Simulation summary

With PBEsol+D3(BJ), we obtain for hexagonal NaLiS2 in P63/mmc, hexagonal a V/N of 18.1 A^3/atom.

With MACE-MPA-0 (machine-learned potential), we obtain for monoclinic SnGe3Si2N8 in Pm, monoclinic a V/N of 12.6 A^3/atom.

With PBEsol, we obtain for trigonal In4PAsSb2 in P3m1, trigonal a V/N of 30.3 A^3/atom.

Calculations on ZrMoP2 in Imm2 (+0.5% uniaxial strain along [001]) with PET-OMAD-S (machine-learned potential) yield a V/N of 16.0 A^3/atom.

With PBE, we obtain for orthorhombic ZrHfN2 in Pmmn, orthorhombic ([010] axis strained uniaxially by -2.25%) a V/N of 11.7 A^3/atom.

Calculations on cubic Ce3Tl in Pm-3m, cubic ((001)-plane biaxial strain: +3%) with SevenNet-0 (machine-learned potential) yield a V/N of 28.6 A^3/atom.

Calculations on orthorhombic Ag5NS4Cl2 in Amm2, orthorhombic with MACE-MPA-0 (machine-learned potential) yield a V/N of 21.4 A^3/atom.

Calculations on monoclinic MoV3O8 in C2/m, monoclinic ((001)-plane biaxial strain: -0.75%) with SevenNet-l3i5 (machine-learned potential) yield a V/N of 10.8 A^3/atom.

With SevenNet-0 (machine-learned potential), we obtain for HfZrO4 in P-4m2 (+1% uniaxial strain along [110]) a V/N of 11.6 A^3/atom.

With PBE, we obtain for Ga2Al2Sb3As in Cm a V/N of 28.4 A^3/atom.

With GFN1-xTB (tight binding), we obtain for trigonal Sn3SiGe4 in P3m1, trigonal a V/N of 27.0 A^3/atom.

With PBEsol, we obtain for rhombohedral RuCo in R-3m, rhombohedral a V/N of 11.9 A^3/atom.

Calculations on Sr2BiTaO6 in I4/m with LDA yield a V/N of 14.3 A^3/atom.

With PET-OMat-S (machine-learned potential), we obtain for tetragonal lutetium niobate in P-4m2, tetragonal (pressure: 12 GPa) a V/N of 10.7 A^3/atom.

Calculations on rhombohedral Ge9Si in R3m, rhombohedral ((0001)-plane biaxial strain: -1%) with PBE yield a V/N of 23.3 A^3/atom.

With PBEsol, we obtain for rhombohedral TaCr4C5 in R-3m, rhombohedral (spin-restricted) a V/N of 8.8 A^3/atom.

With PBE, we obtain for cubic cadmium oxide in Fm-3m, cubic a V/N of 13.7 A^3/atom. In experiments on it, the volume is 12.94 Å³/atom (diffraction).

With PBE, we obtain for rhombohedral FeCo3Se8 in R-3, rhombohedral a V/N of 16.6 A^3/atom.

With PBEsol, we obtain for trigonal Cu2InAlO4 in P-3m1, trigonal a V/N of 11.8 A^3/atom.

Calculations on orthorhombic Y2CoZn4Pb4 in Pmm2, orthorhombic ((010)-plane biaxial strain: +1%) with PET-OMat-S (machine-learned potential) yield a V/N of 22.6 A^3/atom.

Calculations on tetragonal RuCoAl2 in P4/mmm, tetragonal with r2SCAN yield a V/N of 12.3 A^3/atom.

With PBEsol, we obtain for W3Ru in Pm-3n a V/N of 15.2 A^3/atom.

With GFN1-xTB (tight binding), we obtain for trigonal W4S5Se3 in P3m1, trigonal a V/N of 17.7 A^3/atom.

Calculations on LiW3S6 in P-3m1 with GFN1-xTB (tight binding) yield a V/N of 15.6 A^3/atom.

With PBE, we obtain for Cd3Zn in Pm-3m a V/N of 20.5 A^3/atom.

Calculations on tetragonal LiBiSe2 in P4mm, tetragonal with PBEsol yield a V/N of 24.3 A^3/atom.

Calculations on monoclinic Hf3ZrS8 in C2/m, monoclinic with PET-OMat-S+D3(BJ) (machine-learned potential) yield a V/N of 21.6 A^3/atom.

Calculations on NiAs-type iron(II) telluride with LDA yield a V/N of 17.0 A^3/atom. Measurements on it find a volume of 17.67 Å³/atom (diffraction).

With PET-OMat-S (machine-learned potential), we obtain for trigonal Sn3Ge5 in P3m1, trigonal a V/N of 28.6 A^3/atom.

With GFN1-xTB (tight binding), we obtain for rhombohedral Al2PAs in R3m, rhombohedral a V/N of 21.4 A^3/atom.

With PBEsol, we obtain for L12 PtFe3 in Pm-3m, cubic a V/N of 12.4 A^3/atom. In experiments on it, the volume is 14.49 Å³/atom (diffraction).

Calculations on TiMo3CN3 in P3m1 with SevenNet-0 (machine-learned potential) yield a V/N of 10.3 A^3/atom.